DFT results

- HgMgAg2F6 [R-3]: PET-MAD-S 1.6 (machine-learned potential) ΔEf -2.08 eV per atom
- Al4PtCuTa4 [Amm2]: PBEsol volume per atom 15.6 Å³/atom
- CuLaGe [P-6m2]: PBEsol volume per atom 21.3 Å³/atom
- AuBiTe2 [R-3m]: HSE06 computed minimum direct band gap 1.584 eV
- Ni2TiGe [P6_3/mmc]: r²SCAN ΔEf -0.55 eV per atom
- Cu2AlInSe4 [I-4]: r²SCAN incompressibility 66 GPa
- LaCaSi2 [Cmcm]: HSE06 min. optical phonon freq. at Γ (imag. as negative) 106.3 cm-1
- Ba3B2Hf3O12 [P-62m]: SevenNet-0 (machine-learned potential) ΔEf -3.22 eV per atom
- ceria (CeO2), +2% biaxial strain in the (001) plane, other dimensions held: PET-OMat-S+D3(BJ) (machine-learned potential) strain energy Es 14.08 meV per atom, average in-plane stress (tensile positive) 8.101 GPa
- RbZnAs [P63/mmc]: vdW-DF-cx harmonic mean of the directional hole effective masses 0.079 m₀, GH 20.18 GPa, E_VRH 49.34 GPa, C11 91.50 GPa, C12 30.34 GPa
- CoTa2 [I4/mcm], -2% biaxial strain in the (110) plane: PET-OMAD-S (machine-learned potential) (remark: without LO-TO splitting) ω_max(Γ) 316 cm-1
- VCu [Pm-3m]: LDA (remark: without LO-TO splitting) ω_max(Γ) 198 cm-1
- CoZr2 [I4/mcm]: HSE06 volume per atom 18.3 Å³/atom; vs measured: volume = 18.62 Å³/atom (diffraction)
- Al2ZnCuLa [I-4m2]: SOGGA ΔEf -0.34 eV per atom
- Sn3TiS3Se5 [P3m1]: HSE03 computed minimum direct band gap 0.957 eV
- LaAgAs [P-6m2]: PBEsol volume per atom 23.1 Å³/atom
- SnSc2P [R-3m]: r²SCAN min. optical phonon freq. at Γ (imag. as negative) 105.3 cm-1
- SnCSi6 [Pmm2]: PET-OMat-S (machine-learned potential) GH 50.35 GPa, E_VRH 126.6 GPa, highest Gamma-point phonon wavenumber of the calculated cell 630.9 cm-1, SnSi3–CSi3 mixing energy (Pmmn endmembers as reference) 134.4 meV per atom, ν (Hill average) 0.258, calculated Vickers hardness (empirical relation) 7.604 GPa
- AlNi2Pt [I-4m2]: vdW-DF-C09 volume per atom 12.4 Å³/atom
- MnVCs2F6 [Fm-3m], on the lattice of Rb2VMnF6: HSE06 computed bandgap energy 4.32 eV
- V4Au [I4/m], on the lattice of Ta4Au: LDA near-Fermi-level density of states (DOS, window half-width ≈ 0.2 eV) 1.266 states/eV per atom
- InSc2N3 [P-3m1]: PBEsol volume per atom 11.7 Å³/atom
- barium yttrium oxide [Fd-3m], +0.75% biaxial strain in the (110) plane: r²SCAN (remark: without LO-TO splitting) ω_max(Γ) 560 cm-1
- tantalum digermanide [P4/nmm]: r²SCAN volume per atom 16.9 Å³/atom; vs measured: TaGe2 (P6222): volume = 15.79 Å³/atom (diffraction)
- GaCuTeS [Cc]: r²SCAN volume per atom 22.6 Å³/atom
- RbNS3 [R3m]: r²SCAN crystallographic density Dx 2.482 g/cm³, average nearest-neighbor distance 2.013 Å, a 6.861 Å, lattice constant c 9.632 Å, ⟨dNN⟩ (Rb site, 16-fold coordination) 3.665 Å
- SnNb2O6 [C2/c], -1.5% biaxial strain in the (001) plane: PBEsol min. optical phonon freq. at Γ (imag. as negative) 62.92 cm-1, ⟨ε∞⟩ 7.079, long-wavelength index of refraction (isotropic average) 2.661
- Pb3Sn3Se2Te4 [C2/m], -1.5% biaxial strain in the (010) plane: PBEsol computed bandgap energy 0.00 eV
- AlPt2Pd2 [C2/m], on the lattice of Ni2Pt2Al: PBEsol near-Fermi-level density of states (DOS, window half-width ≈ 0.2 eV) 0.738 states/eV per atom
- NbBe5O6 [C2/m]: SevenNet-l3i5 (machine-learned potential) min. optical phonon freq. at Γ (imag. as negative) -326.7 cm-1
- TiGe3C4 [R3m]: PET-OMat-S (machine-learned potential) (remark: without LO-TO splitting) ω_max(Γ) 732 cm-1
- NaCa4B3N6 [Im-3m]: DD-RSH-CAM computed minimum direct band gap 4.656 eV